Computed values

compound	space group	functional	remark	result	expt.
tetragonal Cs2MgI2Cl2	#139	r2SCAN+rVV10	-	heat of formation -1.97 eV per atom	-
hexagonal LiGeBO4	#173	r2SCAN+rVV10	-	heat of formation -2.20 eV per atom	-
tetragonal KNaAu2H6	#129	r2SCAN with independent particles and HSE06's gap	-	theoretical maximum solar cell efficiency for a film 50 nm thick 24.6 %	-
orthorhombic RbSn2F5	#44	an independent-particle absorption spectrum (r2SCAN+rVV10, shifted to HSE06's gap)	by direct transitions alone, 0.06 eV above the indirect gap	photon energy at which the absorption coefficient reaches 1 μm⁻¹ 4.51 eV	-
trigonal NaCaZn2Ge2	#164	DFT (r2SCAN)	-	heat of formation -0.35 eV per atom	-
trigonal K2PbSnSb2	#156	r2SCAN+rVV10	-	density ρ 4.90 g/cm3; energy relative to competing phases 4 meV per atom; cohesive energy (E_coh) 2.75 eV per atom	-
tetragonal Hg2GeSe4	#121	r2SCAN+rVV10	-	calculated band gap 0.89 eV	Hg2GeSe4 (I-4): band gap = 1.17 eV (powder, UV-vis diffuse reflectance)
tetragonal NiPd2Be3	#123	DFT (PBEsol)	-	heat of formation -0.57 eV per atom	-
orthorhombic Na4P2Se6	#64	r2SCAN+rVV10 with independent particles and HSE06's gap, where absorption reaches 1 per μm	by direct transitions alone, 0.20 eV above the indirect gap	photon energy at which the absorption coefficient reaches 1 μm⁻¹ 3.12 eV	-
monoclinic HfSb2S5	#12	r2SCAN+rVV10	-	conduction-band effective mass 0.70 m_e	-
orthorhombic K2S2O3	#62	r2SCAN+rVV10	-	atomic volume 18.3 Å³ per atom	-
hexagonal lutetium monotelluride	#194	r2SCAN+rVV10, for the best-conducting or the mean polarisation	-	ħω_p of the lowest plasmon (most conductive polarisation or polarisation average) 16.94 eV	-
monoclinic cupric fluoride	#14	DFT (r2SCAN)	-	density ρ 5.00 g/cm3; energy relative to competing phases 26 meV per atom; cohesive energy (E_coh) 3.69 eV per atom	-
rhombohedral Sn4SbAsTe4	#166	DFT (r2SCAN)	-	atomic volume 30.8 Å³ per atom	-
cubic Nb6RhIn	#200	DFT (r2SCAN)	-	calculated band gap 0.00 eV	-
monoclinic aluminium selenide	#9	a calculation of effective masses (r2SCAN on HSE06's structure, without spin-orbit coupling)	-	mh* along the lightest direction 0.60 m_e; maximum eigenvalue of the hole effective-mass tensor 5.05 m_e; vertical energy spacing from the valence band edge to the next band below 0.93 eV; minimum CB to CB+1 separation ΔE_min around the CBM 0.41 eV; closest approach in energy of the top valence band to the next lower band around the VBM 0.61 eV	-